Computed values

| formula | space group | case | theory | remark | result | expt. |
|---|---|---|---|---|---|---|
| MgYAl | P6_3/mmc | (10-10) surface, 8.7 Å film | SOGGA | - | density of states within about 0.2 eV of the Fermi level 1.007 states/eV per atom | - |
| Mg14ZrNi | P-6m2 | V_Mg⁰ defect (next to 12 Mg), 32-atom cell | HSE06 hybrid DFT | - | density of states within about 0.4 eV of the Fermi level 0.391 states/eV per atom | - |
| Al5InGa2P2As6 | Cm | - | PET-MAD-S 1.6+D3(BJ) (machine-learned potential) | - | shear modulus (Hill average) 39.57 GPa; Young's modulus (Hill average) 100.1 GPa; highest zone-centre vibration of the computed cell 439.4 cm⁻¹; energy of mixing from In3GaPAs3 and Al3GaPAs3 in the P3m1 structure 2.662 meV/atom; Poisson's ratio (Hill average) 0.265; Vickers hardness (empirical estimate) 5.975 GPa | - |
| Ca3MgO4 | Cmmm | Se_O defect (next to 5 Ca and 1 Mg), 1 in 16 | HSE06 hybrid DFT | - | calculated widest gap near the Fermi level 4.621 eV; calculated gap between filled and empty levels 4.621 eV | - |
| ZrRhSn | P-62c | Bi substituting for Sn, 1 in 12 | SevenNet-0 (machine-learned potential) | - | substitution energy 0.80 eV | - |
| H2CoO2 | P-3m1 | sheet, 3 layers | r²SCAN+rVV10 | - | work function 1.84 eV | - |
| La2Zr2BiSb | Fmm2 | - | HSE06 hybrid DFT | - | volume 28.6 Å³/atom | - |
| KLaSn2O6 | I-42m | - | r2SCAN meta-GGA | - | calculated band gap 2.42 eV | - |
| CuGa3P2Se2 | P-4m2 | - | DFT (PBEsol) | - | bulk modulus 78 GPa | - |
| AgCu5 | Cmmm | (010) surface, 21.9 Å film | DFT-LDA | doubtful | density of states within about 0.2 eV of the Fermi level 0.243 states/eV per atom | - |
| Cs2AgFeCl6 | Fm-3m | (110) surface, 10.7 Å film | HSE06 hybrid DFT | not the ground state | calculated band gap 2.21 eV | bulk Cs2AgFeCl6 (Fm-3m): band gap 1.55 eV |
| BaSrGe2N4 | I-4 | - | r2SCAN meta-GGA | - | hole mass (harmonic mean over directions) 1.026 m_e; shear modulus (Hill average) 54.04 GPa; Young's modulus (Hill average) 140.7 GPa; elastic constant C11 246.9 GPa; elastic constant C12 74.52 GPa; elastic constant C13 90.01 GPa | - |
| SnSi5Ge6 | P2 | Sb_Ge defect (next to 3 Si and 1 Sn), 1 in 12 | DFT-LDA | doubtful: it includes the strain energy of another functional's geometry | substitution energy 0.91 eV | - |
| Co2Ni3Al5 | P4/mmm | - | DFT (PBEsol) | - | density of states within about 0.4 eV of the Fermi level 0.524 states/eV per atom | - |
| Rb2PdF6 | Fm-3m | (111) surface, 19.8 Å film | HSE06 hybrid DFT | - | surface energy 0.09 J/m2 | - |
| In3GaAl2P6 | C222 | - | r2SCAN meta-GGA | - | hole mass (harmonic mean over directions) 0.259 m_e; median energy of the optical transitions 4.731 eV | - |
| Zr3Co4Ge2Si2 | Immm | V_Zr⁰ defect (12-fold site), 33-atom cell | r2SCAN meta-GGA | - | mean outward shift of the defect site's first shell of neighbours -0.042 Å; largest shift of a host atom 0.160 Å | - |
| K2AuP | Cmcm | Pb_Au defect, 1 in 8 | PET-MAD-S 1.6 (machine-learned potential) | - | substitution energy 1.55 eV | - |
| CuAl3 | R-3m | (11-20) surface, 4.2 Å film | DFT (PBEsol) | - | density of states within about 0.2 eV of the Fermi level 0.434 states/eV per atom | - |
| Tl2MnSnBr6 | R-3 | - | PET-OMat-S (machine-learned potential) | - | formation energy -0.96 eV/atom | - |
| Ba2SrB2O6 | C2/m | Li_i⁰ defect, 33-atom cell | RS-DDH | - | calculated widest gap near the Fermi level 4.279 eV; calculated gap between filled and empty levels 1.727 eV; net spin moment of the cell 1 μB; largest spin moment on one atom 0.061 μB | - |
| Ca2Pt2SiGe | P21 | - | r2SCAN meta-GGA | - | density 7.234 g/cm³; mean distance to the nearest neighbour 2.593 Å; lattice constant a 6.398 Å; lattice constant b 6.389 Å; lattice constant c 6.414 Å; β of the conventional cell 90.22 ° | - |
| YCu3Ga2 | Cmmm | V_Ga⁰ defect, 36-atom cell | DFT (PBEsol) | - | density of states within about 0.4 eV of the Fermi level 0.409 states/eV per atom | - |
| Ti3AlO | Cmcm | - | SevenNet-0 (machine-learned potential) | - | volume 14.0 Å³/atom | - |
| Sc6MnGa5 | Immm | - | SevenNet-l3i5 (machine-learned potential) | without LO-TO splitting | highest zone-center phonon 231 cm-1 | - |
| HfSnO4 | I-4m2 | - | DD-r²SCANH | - | calculated widest gap near the Fermi level 5.941 eV; calculated gap between filled and empty levels 5.941 eV | - |
| MgCdTe2 | Pmn2_1 | (110) surface, 11.9 Å film | optB88-vdW | - | electron affinity 3.94 eV | - |
| MgPb2Sn3Te6 | C2/m | Bi_Sn defect (site 2 of 2), 11.1% Bi | HSE06 hybrid DFT | - | calculated widest gap near the Fermi level 0.666 eV; calculated gap between filled and empty levels 0.000 eV | - |
| TaIrCo6 | P4/mmm | Ni_Ir defect, 1 in 4 | r2SCAN meta-GGA | - | density of states within about 0.4 eV of the Fermi level 0.825 states/eV per atom; spin polarisation near the Fermi level -57.09 %; net spin moment of the cell 35.27 μB; largest spin moment on one atom 1.835 μB | - |
| TiAl2 | I41/amd | Co substituting for Al (next to 8 Al and 4 Ti), 1 in 16 | SOGGA | - | substitution energy 0.29 eV | - |
| PtSi | - | slab cut parallel to the (100) plane, about 8 Å thick, with Al for the outermost Si | rev-vdW-DF2 | - | work function 4.50 eV | - |
| CdHg4Se3S2 | P1 | - | DFT (PBEsol) | - | formation energy -0.26 eV/atom | - |